## orthorhombic FePI (Pmn2₁), +1% uniaxial strain along [010]
revPBE results
mean atomic volume: 19.3 Å3/atom

## tetragonal B₂NAs (P4̄m2)
r2SCAN results
unit cell dimension a: 2.991 angstrom
length of lattice vector c: 4.280 angstrom
density ρ: 4.795 g/cm3
average distance from each atom to its closest neighbor: 1.783 angstrom
shortest center-to-vertex distance in the As coordination polyhedron: 1.976 angstrom
longest As–neighbour distance in the first coordination sphere: 1.976 angstrom

## hexagonal PtSi (P6₃/mmc), at 12 GPa
r2SCAN results
mean atomic volume: 15.0 Å3/atom
experiment: PtSi (Pnma) at ambient pressure: volume = 14.79 Å³/atom (diffraction)

## Ag3Ni3Sn2 (P4mm)
SevenNet-0 (machine-learned potential) results
ΔH_f: -0.07 eV per atom

## R8 Ge, at 2.5 GPa
Tersoff (force field) results
remark: doubtful: it relaxed to a cell whose proportions differ from the given one's by over 8%
mean atomic volume: 20.1 Å3/atom
experiment: Ge (Fd-3m) at ambient pressure: volume = 22.64 Å³/atom (298 K, diffraction)

## MoSTe (R3m), -2.4% biaxial strain in the (0001) plane
LDA results
strain energy: 17.36 meV per atom
mean in-plane stress σ_∥ (positive = tensile): -5.786 GPa

## trigonal CdZn₅STe₅ (P3m1)
LDA results
ΔH_f: -0.30 eV per atom

## Nd2O2S (P-3m1), on the lattice of Nd2O2Se
PBEsol results
largest on-site spin moment: 2.836 Bohr magnetons

## B82 Ni₂In
r2SCAN results
remark: doubtful: the average over energy may be far from the value at the Fermi level itself, and can even change the other way
density of states N(E) averaged over approximately E_F ± 0.2 eV: 0.652 states/eV per atom

## rhombohedral InGaS₂ (R3m), on the lattice of InGaSe2
r²SCAN+rVV10 results
remark: without LO-TO splitting
highest Γ-point phonon frequency: 297 cm^-1

## hexagonal Li₃P (P6/mmm)
PBE results
mean electronic dielectric constant ε_∞: 5.157
long-wavelength refractive index n_∞ averaged over polarisation directions: 2.271

## PtNi3 (C2/m), no spin
PBE results
mean atomic volume: 12.2 Å3/atom

## hexagonal SrInSn (P6₃/mmc)
MACE-MPA-0 (machine-learned potential) results
mean atomic volume: 31.3 Å3/atom

## rhombohedral LiOsO₃ (R3̄c), +3% biaxial strain in the (0001) plane
r2SCAN results
unit cell dimension a: 5.243 angstrom
length of lattice vector c: 12.63 angstrom
density ρ: 8.123 g/cm3
average distance from each atom to its closest neighbor: 1.957 angstrom
shortest center-to-vertex distance in the Li coordination polyhedron: 1.982 angstrom
longest Li–neighbour distance in the first coordination sphere: 1.982 angstrom
experiment: unstrained LiOsO3 (centrosymmetric R-3c): a = 5.07, c = 13.224 Å (300 K, neutron diffraction)

## rhombohedral CdMn₄S₅ (R3̄m), -0.75% biaxial strain in the (0001) plane
MACE-MPA-0 (machine-learned potential) results
mean atomic volume: 17.8 Å3/atom

## rhombohedral Mg₂Zn₃O₅ (R3m)
vdW-DF-cx results
effective mass of electrons: 0.22 m0